Calculated properties

Compound & Space group & Case & Theory & Remark & Result & experiment \\
\hline
SnPAsO$_{6}$ & P312, #149 & in the SnVAsO$_{6}$ lattice & PBEsol & without LO-TO splitting & top zone-centre optical mode 798 cm-1 & - \\
Zn6SeSTe4 & #23 & biaxially strained by -2.4% in the (010) plane, cell otherwise fixed & Stillinger-Weber (force field) & doubtful: it relaxed to a cell whose proportions differ from the given one's by over 8%; without LO-TO splitting & top zone-centre optical mode 407 cm-1 & - \\
HfAg$_{5}$ & P4/mmm, #123 & - & r2SCAN & - & bulk resistivity at room temperature 20.0 uOhm cm & - \\
ordered Sn$_{0.5}$Ge$_{0.25}$Si$_{0.25}$ & P3m1, #156 & - & mBEEF & - & formation energy 0.22 eV/atom & - \\
2H-NbSe2 & P63/mmc & +3% shear strain between [1-100] and [0001] & rVV10 & - & calculated band gap 0.00 eV & unstrained NbSe2 (P63/mmc): band gap = 0 eV (a metal, no gap) \\
Co2VSi2 & I4/mmm & - & LDA & - & DOS within ~0.2 eV of E$_{F}$ 0.708 states/eV per atom & - \\
CsI & Fm-3m & - & r2SCAN & - & cell volume per atom 59.1 Å^3/atom & CsI (Pm-3m): volume = 47.62 Å³/atom (diffraction) \\
GaBAl$_{4}$N$_{6}$ & Cm, #8 & - & r2SCAN+D3(BJ)-ATM & - & static dielectric constant 8.9 & - \\
Y$_{2}$ScZn$_{3}$ & P4/mmm, #123 & - & PET-OMAD-S (machine-learned potential) & without LO-TO splitting & top zone-centre optical mode 190 cm-1 & - \\
Pt$_{4}$SiP & R$\bar{3}$m, #166 & - & r2SCAN+SOC & - & cell volume per atom 15.5 Å^3/atom & - \\
ordered Cu$_{2}$HgSi$_{0.5}$Ge$_{0.5}$S$_{4}$ & Pm, #6 & - & r2SCAN & - & effective mass of electrons 0.14 mₑ & - \\
PtAg & P$\bar{3}$m1, #164 & - & HSE06 & - & DOS within ~0.2 eV of E$_{F}$ 0.415 states/eV per atom; average band velocity magnitude at E$_{F}$ 8.431 10⁵ m/s & - \\
BaCuPF & P4/nmm, #129 & in the BaMnPF lattice & MACE-MPA-0 (machine-learned potential) & doubtful: it relaxed to a cell whose proportions differ from the given one's by over 8%; without LO-TO splitting & top zone-centre optical mode 301 cm-1 & - \\
Cd$_{2}$ScGe & P4/mmm, #123 & - & HSE06 & - & DOS within ~0.2 eV of E$_{F}$ 0.323 states/eV per atom; Voigt–Reuss–Hill shear modulus 33.93 GPa; isotropic Young's modulus in the Voigt–Reuss–Hill (VRH) scheme 87.87 GPa; stiffness matrix element C11 127.6 GPa; stiffness matrix element C12 67.93 GPa; stiffness matrix element C13 46.27 GPa & - \\
Pt$_{3}$Ni$_{2}$In & P4/mmm, #123 & - & r2SCAN & - & DOS within ~0.2 eV of E$_{F}$ 0.779 states/eV per atom; near-E$_{F}$ spin polarization -66.10 %; Voigt–Reuss–Hill shear modulus 46.16 GPa; isotropic Young's modulus in the Voigt–Reuss–Hill (VRH) scheme 128.7 GPa; stiffness matrix element C11 243.3 GPa; stiffness matrix element C12 180.3 GPa & - \\
beta-Sn & I41/amd & +1% biaxial strain in the (110) plane & LDA & - & DOS within ~0.2 eV of E$_{F}$ 0.499 states/eV per atom; average band velocity magnitude at E$_{F}$ 12.16 10⁵ m/s; intraband plasma frequency ω$_{p}$ (isotropic average) 9.086 eV; ρ × λ (directional average) 8.441 10⁻¹⁶ Ω m²; elastic strain energy 1.804 meV per atom; average in-plane stress (σ$_{xx}$ + σ$_{yy}$)/2 (tensile > 0) 1.070 GPa & - \\